Simulation summary

At the r²SCAN level, CdZn₂S₂Te [Imm2, #44] shows a lattice constant a of 4.046 Å, a lattice constant b of 12.45 Å and a lattice constant c of 5.726 Å.

At the r²SCAN level, ScIn₂Al₃N₆ [Cm, #8] shows a lattice constant a of 12.24 Å, a lattice constant b of 3.292 Å and a lattice constant c of 7.755 Å.

According to r²SCAN, a Si_As center in Sr₂YAsO₆ [R3̄, #148] (1 in 4) has a lattice constant a of 5.675 Å, a lattice constant c of 13.82 Å, a mean distance from the doped site to its 6 nearest neighbours of 1.799 Å and a change in volume per atom of -0.630 %.

At the GGA-PBEsol level, a Ni_Sn center (10-fold site) in Pt₂Sn₃ [P6₃/mmc, #194] (5.56% Ni) shows a lattice constant a of 4.288 Å, a lattice constant c of 13.13 Å, a mean distance from the doped site to its 10 nearest neighbours of 2.956 Å and a change in volume per atom of -2.070 %.

At the r²SCAN level, trigonal BaSi₂ [P3̄m1, #164] shows a lattice constant a of 4.058 Å and a lattice constant c of 5.380 Å. In experiments on BaSi2 (P-3m1), a = 4.047, c = 5.33 Å (experimental value quoted from Evers).

At the r2SCAN+D3(BJ) level, a La_Zr center in ZrS₃ [P2₁/m, #11] (1 in 8) shows a lattice constant a of 5.167 Å, a lattice constant b of 3.700 Å, a lattice constant c of 9.123 Å, a mean distance from the doped site to its 8 nearest neighbours of 2.905 Å and a change in volume per atom of 3.916 %.

At the r²SCAN level, Fe₂Co₃Pt [P3̄m1, #164] shows a lattice constant a of 4.074 Å and a lattice constant c of 5.072 Å.

According to r²SCAN, Se substituting for S (site 2 of 2) in a sheet of W3MoS4Te4 (1 in 12) has a lattice constant a of 3.374 Å, a lattice constant b of 11.65 Å, a height between the outermost atoms of 3.675 Å, a mean distance from the doped site to its 3 nearest neighbours of 2.555 Å and a change in area per atom of 0.345 %.

According to r2SCAN+D3(BJ), Hf₂S₃Se [Pm, #6] has a lattice constant a of 5.986 Å, a lattice constant b of 3.661 Å and a lattice constant c of 6.334 Å.

At the r²SCAN level, a Sn_Ti center (site 1 of 4) in Ti₄V₃C₃N₄ [R3m, #160] (8.33% Sn) shows a lattice constant a of 2.996 Å, a lattice constant c of 51.23 Å, a mean distance from the doped site to its 6 nearest neighbours of 2.226 Å and a change in volume per atom of 1.616 %.

At the r2SCAN+D3(BJ) level, a Cl_S center (site 1 of 3) in PdNb₂S₆ [C2/m, #12] (1 in 18) shows a lattice constant a of 11.86 Å, a lattice constant b of 3.288 Å, a lattice constant c of 9.908 Å, a mean distance from the doped site to its 3 nearest neighbours of 2.546 Å and a change in volume per atom of 0.636 %.

According to GGA-PBEsol, a Nb_Mo center (next to 6 Ge and 4 Si) in WMo₂Ge₃Si₃ [Cm, #8] (1 in 6) has a lattice constant a of 8.662 Å, a lattice constant b of 3.252 Å, a lattice constant c of 9.773 Å, a mean distance from the doped site to its 10 nearest neighbours of 2.681 Å and a change in volume per atom of 0.849 %.

At the GGA-PBEsol level, Fe substituting for Ru (site 4 of 4) in Ru7Co [P-6m2] (14.3% Fe) shows a lattice constant a of 2.665 Å, a lattice constant c of 16.55 Å, a mean distance from the doped site to its 12 nearest neighbours of 2.573 Å and a change in volume per atom of -2.138 %.

At the HSE level, LiAlSi₂O₆ [C222, #21] shows a lattice constant a of 5.239 Å, a lattice constant b of 9.077 Å and a lattice constant c of 5.474 Å.

According to r²SCAN, Ag₃AsO₄ [R3c, #161] has a lattice constant a of 8.693 Å and a lattice constant c of 10.61 Å.

At the r²SCAN level, SrCa₄Au₂ [P2₁/m, #11] shows a lattice constant a of 8.183 Å, a lattice constant b of 6.773 Å, a lattice constant c of 8.954 Å, a density of 4.654 g/cm³, a mean distance to the nearest neighbour of 3.073 Å and a β of the conventional cell of 112.6 °.

At the r²SCAN level, an O_S center in Pt₂SSe [P4̄m2, #115] (1 in 8) shows a lattice constant a of 3.557 Å, a lattice constant c of 6.231 Å, a mean distance from the doped site to its 4 nearest neighbours of 2.221 Å and a change in volume per atom of -2.031 %.

At the HSE level, a Ba_Ca center in cotunnite-type CaF₂ (6.25% Ba) shows a lattice constant a of 6.012 Å, a lattice constant b of 3.656 Å, a lattice constant c of 7.083 Å, a mean distance from the doped site to its 7 nearest neighbours of 2.583 Å and a change in volume per atom of 3.205 %.

According to r²SCAN, Cl substituting for C (next to 3 Al and 3 Zr) in Al4Zr2C5 [R-3m] (1 in 20) has a lattice constant a of 3.363 Å, a lattice constant c of 41.34 Å, a mean distance from the doped site to its 6 nearest neighbours of 2.549 Å and a change in volume per atom of 2.031 %.

According to r²SCAN, La substituting for Ba in Ba2NiOsO6 [Fm-3m] (1 in 8) has a lattice constant a of 8.014 Å, a mean distance from the doped site to its 12 nearest neighbours of 2.740 Å and a change in volume per atom of -0.812 %.

At the r²SCAN level, Sc substituting for Co in Co2B [I4/mcm] (1 in 16) shows a lattice constant a of 5.010 Å, a lattice constant c of 4.266 Å, a mean distance from the doped site to its 15 nearest neighbours of 2.545 Å and a change in volume per atom of 3.729 %.

At the r²SCAN level, K₂NbCl₂Br₄ [C2/m, #12] shows a lattice constant a of 12.27 Å, a lattice constant b of 7.435 Å, a lattice constant c of 7.545 Å, a density of 3.425 g/cm³, a mean distance to the nearest neighbour of 2.666 Å and a β of the conventional cell of 127.7 °.

According to r²SCAN, O substituting for N (site 4 of 4) in In5GaN6 [R3] (1 in 12) has a lattice constant a of 6.055 Å, a lattice constant c of 17.02 Å, a mean distance from the doped site to its 4 nearest neighbours of 2.191 Å and a change in volume per atom of 1.038 %.

According to r²SCAN, a Sn_In center (next to 4 P) in In₅Ga₃P₆Sb₂ [Fmm2, #42] (1 in 10) has a lattice constant a of 8.406 Å, a lattice constant b of 16.69 Å, a lattice constant c of 11.80 Å, a mean distance from the doped site to its 4 nearest neighbours of 2.626 Å and a change in volume per atom of 1.195 %.